Simulation summary

DFT-HSE06 run on zinc-blende SiGe in F-43m finished: theoretical energy band gap = 1.1 eV; vs measured: Si0.5Ge0.5 (alloy, amorphous): optical gap 1.45 eV (film, hydrogenated a-Si,Ge:H, about 50 at.% Ge, glow discharge, Tauc plot)
DFT-HSE06 run on AgAlS₂ in R3̄m, under biaxial strain of -1% in the (0001) plane finished: theoretical energy band gap = 2.5 eV; vs measured: unstrained AgAlS2 (I-42d): band gap 3.13 eV (single crystal, room-temperature gap)